AlVO4 (I4_1/a, tetragonal) by GW (G0W0 from PBEsol) -> theoretical band gap 3.54 eV
BaAl2Si2 (Pnma), -0.75% biaxial strain in the (001) plane by DFT (PBE) -> distance from Si to its farthest first-shell neighbor 2.572 Å
VSnS4 (P3m1, trigonal), under biaxial strain of +1% in the (0001) plane by PBE+D3(BJ) -> largest local magnetic moment (spin contribution) 1.126 Bohr magnetons, strain energy 1.713 meV atom⁻¹, mean biaxial stress (tension positive) 1.496 GPa
cubic perovskite SrVO3, FM by DFT (PBE) -> V/N 11.5 Å³ per atom [lab value: SrVO3 (Pm-3m): volume 11.35 Å³/atom (diffraction)]